Computed values

Task: estimate the HSE06 result for orthorhombic Al2O5Sr2 (Immm).
Answer: volume 19.9 Å³ per atom

Q: What does MACE-MPA-0 (machine-learned potential) give for orthorhombic Ge2MnSSe2 (Imm2)?
A: The volume is 20.9 Å³ per atom.

Task: estimate the r2SCAN result for rhombohedral CrLa2MgO6 (R-3).
Answer: volume 11.7 Å³ per atom

Q: What does PBEsol give for rhombohedral Pb6STe6Zn (R3m)?
A: The volume is 30.6 Å³ per atom.

Task: estimate the PBEsol result for tetragonal Au2FeNi (P4mm).
Answer: volume 14.1 Å³ per atom

Q: What does PBEsol give for tetragonal AgNb2 (I4/mmm)?
A: The volume is 17.1 Å³ per atom.

Q: What does MACE-MPA-0 (machine-learned potential) give for pseudowollastonite-type strontium metasilicate (-0.5% (010) biaxial strain)?
A: The volume is 15.4 Å³ per atom.
In the lab, unstrained SrSiO3 (C2/c) shows a volume of 14.92 Å³/atom (293 K, diffraction).

Task: estimate the r2SCAN result for Ba2CaCu2Tl2O8 (I4/mmm) (at 8 GPa).
Answer: volume 13.8 Å³ per atom
As measured, Ba2CaCu2Tl2O8 (I4/mmm) at ambient pressure has a volume of 14.52 Å³/atom (diffraction).

Task: estimate the LDA result for monoclinic Al6As5Sb (Pm).
Answer: volume 23.5 Å³ per atom

Task: estimate the TM result for cubic FeO6Sr2Zn (Fm-3m).
Answer: volume 11.7 Å³ per atom

Q: What does PET-MAD-S 1.6+D3(BJ) (machine-learned potential) give for HRhS2 (Pmn21) (-0.8% biaxial strain in the (010) plane)?
A: The volume is 15.7 Å³ per atom.

Q: What does PBEsol give for monoclinic Ag2AuCu3Zn8 (Pm) (P = 2.5 GPa) (remark: doubtful: the cell's symmetry or starting geometry may have kept it from a lower structure)?
A: The volume is 13.9 Å³ per atom.

Task: estimate the r2SCAN+D3(BJ) result for trigonal Hf3PtS8 (P-3m1).
Answer: volume 21.3 Å³ per atom

Q: What does PBEsol give for rhombohedral Ag2Cl6LiSb (R3)?
A: The volume is 23.1 Å³ per atom.

Task: estimate the r2SCAN+rVV10 result for tetragonal N2YZr (P4/mmm).
Answer: volume 13.1 Å³ per atom

Task: estimate the PBEsol result for tetragonal Ag2Br6CsRb (P4/mmm) (ordered, space group P4/mmm, 33% unlike pairs).
Answer: volume 30.1 Å³ per atom

Q: What does PET-OMat-S (machine-learned potential) give for tetragonal GaNi8 (I4/mmm)?
A: The volume is 11.0 Å³ per atom.

Q: What does r2SCAN give for trigonal Pb3S6SnZn2 (P3m1) (remark: doubtful: it relaxed to a cell whose proportions differ from the given one's by over 8%)?
A: The volume is 25.0 Å³ per atom.

Q: What does PBEsol give for tetragonal AuCl6Cs2Cu (I4/mmm)?
A: The volume is 26.9 Å³ per atom.

Q: What does SOGGA give for cubic AsP3Rh4Ti4 (P-43m)?
A: The volume is 15.5 Å³ per atom.

Q: What does SevenNet-l3i5 (machine-learned potential) give for V2N (P42/mnm)?
A: The volume is 10.6 Å³ per atom.

Q: What does r2SCAN give for trigonal Li2Nb6O30Ti7 (P3)?
A: The volume is 11.8 Å³ per atom.

Q: What does HSE06 give for tetragonal Cl4HLi5 (I4/mmm) (+2% [110] uniaxial strain)?
A: The volume is 15.7 Å³ per atom.

Task: estimate the r2SCAN result for IrRh6Zn (P4/mmm).
Answer: volume 13.7 Å³ per atom

Q: What does r2SCAN+D3(BJ) give for tetragonal CaTiO3 (I4/mcm) (-1.5% uniaxial strain along [110])?
A: The volume is 11.0 Å³ per atom.
When unstrained CaTiO3 (I4/mcm) is measured, the volume is 11.76 Å³/atom (298 K, diffraction).

Task: estimate the PBEsol result for trigonal Ge2S2SnTe (P3m1).
Answer: volume 22.8 Å³ per atom

Q: What does HSE06+D3 give for trigonal In6S3Se2Te (P3m1) (-1% [11-20] uniaxial strain)?
A: The volume is 29.4 Å³ per atom.

Task: estimate the r2SCAN result for tetragonal O5Os2P (I41/amd) (-1% [001] uniaxial strain).
Answer: volume 11.7 Å³ per atom

Q: What does HSE06 give for tetragonal CoNi6Si7 (P4/mmm) (-0.5% (100) biaxial strain)?
A: The volume is 10.8 Å³ per atom.

Q: What does EAM (force field) give for orthorhombic Ag6CoNi (Cmmm)?
A: The volume is 16.0 Å³ per atom.

Q: What does HISS give for orthorhombic AlHf3N (Cmcm)?
A: The volume is 16.6 Å³ per atom.

Q: What does r2SCAN+D4 give for monoclinic C2H5Cl (P21/c) (P = 2 GPa)?
A: The volume is 8.9 Å³ per atom.
As measured, C2H5Cl (P21/c) at ambient pressure has a volume of 11.05 Å³/atom (120 K, diffraction).